Calculated properties

trigonal Hf1 O9 Pb3 Ti1 Zr1 (P3m1) (+2% biaxial strain parallel to (0001)) was studied in revPBE, where its V/N equals 14.7 Å3/atom. Within GFN1-xTB (tight binding), monoclinic ordered Sn0.125Si0.875 (P21/m) (under uniaxial strain of +0.8% in the [001] direction) is found to have a DOS near EF (about ±0.4 eV) of 0.132 states/eV per atom, a ΔE vs. the undeformed cell of 0.592 meV/atom and an applied uniaxial stress (σ > 0 for tension) of 0.917 GPa. Within rSCAN, hexagonal Na2 S6 Te1 V3 (P-62m) is found to have a calculated energy band gap of 0.00 eV. GaSe (I4/mcm) (-1.2% uniaxial strain along [110]) was studied in DFT-PBEsol, where its ΔE vs. the undeformed cell equals 0.606 meV/atom and its applied uniaxial stress (σ > 0 for tension) equals -0.625 GPa. Within DFT-PBEsol, trigonal Cd1 Hg1 Mg1 Se3 (P3m1) is found to have a bulk modulus K of 50 GPa. A 2D form of cadmium dibromide was studied in PET-MAD-S 1.6 (machine-learned potential), where its frequency of the lowest Γ-point optical mode (negative values denote imaginary frequencies) equals 74.32 1/cm. rhombohedral ordered Mg0.5Zn0.5O (R-3m) (under uniaxial strain of -1% in the [11-20] direction) was studied in MACE-MPA-0 (machine-learned potential), where its V/N equals 9.9 Å3/atom. Within PET-OMat-S (machine-learned potential), orthorhombic ordered Ge0.25Si0.75 (Cmcm) is found to have a Debye temperature (elastic) of 511.6 K. Within WC, tetragonal lutetium orthotantalate (I-4m2) (remark: doubtful: it includes the strain energy of another functional's geometry) is found to have an enthalpy of formation of -3.21 eV/atom. cubic manganese aluminum (Pm-3m) was studied in DFT (LDA), where its net magnetization equals 0.87 μ_B/atom. Within MACE-MPA-0 (machine-learned potential), α-Zr (P63/mmc) (+2% biaxial strain in the (10-10) plane) is found to have a ΔE vs. the undeformed cell of 8.407 meV/atom and a ⟨σ∥⟩ (tension positive) of 2.852 GPa. Within DFT-PBEsol, CsTiBr3 (P63/mmc) (+1% biaxial strain in the (0001) plane) is found to have a DOS near EF (about ±0.2 eV) of 0.543 states/eV per atom, a spin polarization near EF of 78.02 %, a ΔE vs. the undeformed cell of 0.347 meV/atom and a ⟨σ∥⟩ (tension positive) of 0.295 GPa. tetragonal C1 Cd2 K4 S2 (P4/mmm) was studied in DFT-r2SCAN, where its DOS near EF (about ±0.2 eV) equals 0.493 states/eV per atom. Hf2ZrTiO8 (Pm) (-0.8% biaxial strain in the (001) plane) was studied in PET-MAD-S 1.6 (machine-learned potential), where its ΔE vs. the undeformed cell equals 1.122 meV/atom and its ⟨σ∥⟩ (tension positive) equals -2.022 GPa. Within DFT-PBE, monoclinic Ge1 O7 Si1 Y2 (Cm) (-0.5% biaxial strain parallel to (010)) (remark: doubtful) is found to have a direction-averaged hole mass mh (harmonic mean) of 3.040 m_e. trigonal Co1 Fe2 Pd1 (P3m1) was studied in PET-OMat-S (machine-learned potential), where its frequency of the lowest Γ-point optical mode (negative values denote imaginary frequencies) equals -52.97 1/cm. monoclinic ordered Sn0.25Ge1.75C (Cm) was studied in MACE-MPA-0 (machine-learned potential), where its V/N equals 16.3 Å3/atom. tetragonal C2 Ga1 Mg1 Sc1 (P-4m2) was studied in DFT-PBEsol, where its a-axis length equals 3.774 Å, its lattice parameter c equals 5.043 Å, its volumetric mass density equals 3.768 g/cm³ and its mean nearest-neighbour (NN) spacing equals 2.246 Å. Within WC, hexagonal Al1 Ca1 Cd1 (P-62m) is found to have a DOS near EF (about ±0.2 eV) of 0.580 states/eV per atom. Within DFT-PBE, orthorhombic lithium metagallate (Pna21) (-0.5% biaxial strain parallel to (010)) is found to have a direction-averaged hole mass mh (harmonic mean) of 1.148 m_e, a ΔE vs. the undeformed cell of 0.363 meV/atom and a ⟨σ∥⟩ (tension positive) of -0.793 GPa. When unstrained BiSbO4 (C2/c) is measured, the volume is 12.86 Å³/atom (293 K, diffraction). Within PET-MAD-S 1.6 (machine-learned potential), orthorhombic bismuth antimonate (Cmmm) (under uniaxial strain of +2.4% in the [010] direction) is found to have a V/N of 14.6 Å3/atom. trigonal B1 In1 N3 Sc1 (P3m1) was studied in LAK, where its calculated energy band gap equals 1.78 eV. orthorhombic B1 Re3 (Cmcm) (under uniaxial strain of -1% in the [100] direction) was studied in DFT-PBEsol, where its DOS near EF (about ±0.2 eV) equals 0.532 states/eV per atom, its ΔE vs. the undeformed cell equals 1.685 meV/atom and its applied uniaxial stress (σ > 0 for tension) equals -4.528 GPa. In experiments on Ti (P63/mmc), the Poisson's ratio is 0.31 (polycrystal, 298 K), the transverse speed of sound is 3000 m/s (mean value) and the Debye temperature is 420 K (low-temperature value). In experiments on Ti (phase not stated), the longitudinal speed of sound is 6070 m/s (polycrystal, 293 K, isotropic, unbounded solid). Within DFT (LDA), face-centered cubic titanium is found to have a C44 of 61.64 GPa, a VRH Poisson's ratio of 0.381, a longitudinal wave velocity of the polycrystalline aggregate of 5.823 km/s, a polycrystalline shear wave velocity of 2.554 km/s and a Debye temperature (elastic) of 339.5 K. Within DFT-PBE, cubic Ag1 Al5 S8 (F-43m) (at 6 GPa) is found to have a V/N of 17.7 Å3/atom. tetragonal ordered HgS0.5Se0.5 (P-4m2) was studied in SevenNet-0 (machine-learned potential), where its bulk modulus K equals 44 GPa. cubic Ba6 Cu8 Mg14 Ni1 (Fm-3m) was studied in DFT-PBE, where its net magnetization equals 0.00 μ_B/atom. Within optB88-vdW, trigonal ordered W0.375Mo0.625N (P3m1) (remark: doubtful: it includes the strain energy of another functional's geometry) is found to have an enthalpy of formation of -0.60 eV/atom. rhombohedral ordered K1.5Li1.5P0.5As0.5 (R3m) was studied in PET-MAD-S 1.6 (machine-learned potential) (remark: without LO-TO splitting), where its highest-frequency Γ mode without LO–TO splitting equals 541 1/cm. trigonal Fe2 Ni1 Pt1 (P3m1) (in the Ru2PtNi lattice) was studied in DFT-PBE, where its net magnetization equals 1.66 μ_B/atom. orthorhombic ordered RbCl0.75Br0.25 (Pmmm) was studied in DFT-PBE, where its enthalpy of formation equals -2.06 eV/atom. Within PET-OMat-S (machine-learned potential), orthorhombic Ag1 Co1 Zr2 (Amm2) is found to have an enthalpy of formation of -0.09 eV/atom.